At the r2SCAN+D3(BJ) level, GeF4 (I-43m) (remark: doubtful: two programs disagree under rev-vdW-DF2) shows a V/N of 14.5 Å³/atom. In the lab, it shows a volume of 16.50 Å³/atom (diffraction).

At the MACE-MPA-0 (machine-learned potential) level, Rh2CoPtAl4 (R-3m) (-2% biaxial strain in the (0001) plane) shows a V/N of 13.1 Å³/atom.

At the PET-OMat-S (machine-learned potential) level, Cs5LiSbAs (R3m) shows a V/N of 45.5 Å³/atom.

According to HSE, ordered Cd0.5Hg0.5S (Pna2_1) (-0.75% isotropic strain within the (001) plane) has a longest Hg–X distance (X = first-shell neighbor) of 2.562 Å and a (001) out-of-plane strain of 0.660 %.

At the r²SCAN level, RbGaHf2O6 (P4/mmm) shows a V/N of 14.4 Å³/atom.

According to PET-OMAD-S+D3(BJ) (machine-learned potential), Sc2YAlN4 (Cm) has an E_form of -1.86 eV/atom.

According to HSE, In3AlP2Sb2 (P-4m2) has a V/N of 28.4 Å³/atom.

According to BEEF-vdW, Ba6NiCu (P-31c) has a density of electronic states g(E) within roughly 0.4 eV on either side of the Fermi level of 1.019 states/eV per atom.